WC predicts that Mo [Im-3m, cubic] has an elastic constant C44 of 105.8 GPa, a Poisson's ratio (Hill average) of 0.305, a longitudinal speed of sound in a polycrystal of 6.521 km/s, a transverse speed of sound in a polycrystal of 3.455 km/s and an elastic Debye temperature of 462.0 K. As measured, Mo (Im-3m) has a C44 of 110 GPa (single crystal, 293 K, ultrasonic), a Poisson's ratio of 0.293 (bcc), a longitudinal speed of sound of 6.25 km/s (polycrystal, 295 K), a transverse speed of sound of 3.35 km/s (polycrystal, 295 K) and a Debye temperature of 474 K (from the elastic constants, on a single crystal).
PET-OMAD-S (machine-learned potential) gives In4AlBP6 [P3m1, trigonal] an elastic constant C44 of 29.12 GPa, a Poisson's ratio (Hill average) of 0.327, a Vickers hardness (empirical estimate) of 4.308 GPa, a longitudinal speed of sound in a polycrystal of 5.106 km/s, a transverse speed of sound in a polycrystal of 2.591 km/s and an elastic Debye temperature of 307.5 K.
PET-OMat-S (machine-learned potential) predicts that VWN2 [P6_3/mmc, hexagonal] has an elastic constant C44 of 269.0 GPa, a Poisson's ratio (Hill average) of 0.218, a longitudinal speed of sound in a polycrystal of 7.768 km/s, a transverse speed of sound in a polycrystal of 4.667 km/s and an elastic Debye temperature of 727.5 K.
DFT (LDA) predicts that GaInAsSb [P3m1, trigonal] has an elastic constant C44 of 23.12 GPa.
MACE-MPA-0 (machine-learned potential) gives MnFe2Co9 [P4/mmm, tetragonal] an elastic constant C44 of 110.3 GPa.
SevenNet-l3i5 (machine-learned potential) predicts that LuIn2AlO6 [R3, rhombohedral] has an elastic constant C44 of 67.81 GPa, a Poisson's ratio (Hill average) of 0.307, a longitudinal speed of sound in a polycrystal of 5.886 km/s, a transverse speed of sound in a polycrystal of 3.107 km/s and an elastic Debye temperature of 451.5 K.
MACE-MPA-0 (machine-learned potential) predicts that ordered InP0.5Sb0.5 [P3m1, trigonal] has an elastic constant C44 of 17.94 GPa, a Poisson's ratio (Hill average) of 0.325, a Vickers hardness (empirical estimate) of 2.974 GPa, a longitudinal speed of sound in a polycrystal of 3.861 km/s, a transverse speed of sound in a polycrystal of 1.966 km/s and an elastic Debye temperature of 208.4 K.
PET-OMat-S (machine-learned potential) predicts that Hg6SSe2Te3 [P3m1, trigonal] has an elastic constant C44 of 11.56 GPa.
PET-MAD-S 1.6 (machine-learned potential) gives CSi7 [I-42m] an elastic constant C44 of 89.40 GPa, a Poisson's ratio (Hill average) of 0.225, a Vickers hardness (empirical estimate) of 10.90 GPa, a longitudinal speed of sound in a polycrystal of 8.973 km/s, a transverse speed of sound in a polycrystal of 5.344 km/s and an elastic Debye temperature of 683.3 K.
PET-MAD-S 1.6 (machine-learned potential) gives W2MoGeSi5 [I4mm, tetragonal] an elastic constant C44 of 180.5 GPa, a Poisson's ratio (Hill average) of 0.162, a longitudinal speed of sound in a polycrystal of 6.739 km/s, a transverse speed of sound in a polycrystal of 4.279 km/s and an elastic Debye temperature of 587.0 K.
PET-OMat-S (machine-learned potential) gives RhNi4 [R-3m, rhombohedral] an elastic constant C44 of 91.75 GPa.
DFT (PBE) predicts that rock-salt TaC [Fm-3m] has an elastic constant C44 of 181.1 GPa, a Poisson's ratio (Hill average) of 0.226, a longitudinal speed of sound in a polycrystal of 6.620 km/s, a transverse speed of sound in a polycrystal of 3.939 km/s and an elastic Debye temperature of 580.1 K. Experimentally, TaC (Fm-3m) has a C44 of 190 GPa (B1, single crystal, neutron data), a Poisson's ratio of 0.24 (face centered cubic) and a Debye temperature of 572 K (NaCl type, from elastic constants).